First-principles data

Crystal & Space group & System & Functional & Calculated smallest direct gap [eV] & experiment \\
\hline
cubic lithium antimonide & - & +1.6% biaxial strain in the (001) plane, other dimensions held & HSE06@PBE & 2.835 & Li3Sb (Fm-3m): smallest direct gap = 3.1 eV (film, optical) \\
InPS4 & I-4, No. 82 & - & PBEsol & 2.413 & band gap = 3.44 eV \\
2H-SiC & P63mc & +1.2% uniaxial strain along [0001] & PBE0@PBE & 5.816 & unstrained SiC (cubic, F-43m): smallest direct gap = 6.0 eV (300 K) \\
tungsten diselenide & R3m, No. 160 & on the lattice of WS2 & HSE06@PBE & 2.153 & unstrained WSe2 (P63/mmc): smallest direct gap = 1.62 eV (300 K, piezoreflectance) \\
aluminum nitride & - & at 20 GPa & rSCAN & 5.643 & AlN (wurtzite, P63mc) at ambient pressure: band gap = 6.28 eV (300 K) \\
half-Heusler GeHfPt & F-43m, No. 216 & - & LDA & 1.445 & - \\
antifluorite Na2Se & Fm-3m & -1% biaxial strain in the (110) plane & HSE06@PBE & 2.954 & - \\
aluminum arsenide & - & +1.5% biaxial strain in the (110) plane & GW (G0W0@LDA) & 2.215 & unstrained AlAs (F-43m): smallest direct gap = 3.13 eV (Gamma-Gamma) \\
magnesium aluminate spinel & - & -1.5% biaxial strain in the (001) plane & TPSS & 5.467 & - \\
calcium metasilicate & R-3c, No. 167 & - & HSE06@PBE & 5.606 & - \\
zinc-blende AlP & F-43m & +2% uniaxial strain along [111] & HSE06@PBE & 3.926 & unstrained AlP (F-43m): smallest direct gap = 3.6 eV (298 K) \\
gallium arsenide & - & - & PBE0 & 2.062 & band gap = 1.4 eV (300 K) \\
CNNaO & R3m, No. 160 & -0.75% biaxial strain in the (0001) plane & r2SCAN & 5.192 & - \\
beryllium sulfate & I-4, No. 82 & - & GW (G0W0@PBE) & 10.52 & - \\
gallium nitride & - & -2% uniaxial strain along [0001] & r2SCANh & 3.139 & unstrained GaN (wurtzite, P63mc): band gap = 3.39 eV (298 K) \\
β-cristobalite SiO2 & I-42d & -1.5% biaxial strain in the (110) plane & HSE06@PBE & 7.838 & unstrained SiO2 (P42/mnm): optical gap = 8.75 eV (single crystal, 290 K, optical absorption threshold) \\
cubic lithium sulfide & - & -2% uniaxial strain along [111] & r2SCAN & 4.989 & - \\
zinc selenide & - & +2% biaxial strain in the (111) plane, other dimensions held & HSEsol & 2.123 & unstrained ZnSe (F-43m): band gap = 2.8 eV (0 K) \\
wurtzite ZnS & P63mc & - & HSE06@PBE & 3.489 & band gap = 3.91 eV (2H, 2 K, gap at Gamma) \\
lithium cyanamide & I4/mmm, No. 139 & at 9 GPa & PW91 & 3.965 & - \\
gallium phosphide & - & +1.5% biaxial strain in the (001) plane & PBEsol0 & 3.220 & unstrained GaP (zincblende, F-43m): smallest direct gap = 2.8 eV (Γ15v to Γ1c) \\
ordered Sc0.5In0.5N & P3m1, No. 156 & -3% biaxial strain in the (0001) plane & HSE06 & 2.558 & - \\
BiKMg & P4/nmm, No. 129 & - & HSE06@PBE & 1.074 & band gap = 0.02 eV (single crystal, 5.2 K, scanning tunnelling spectroscopy) \\
tetragonal magnesium fluoride & - & at 6 GPa & GW (G0W0@PBE) & 11.74 & MgF2 (P42/mnm) at ambient pressure: band gap = 12.2 eV \\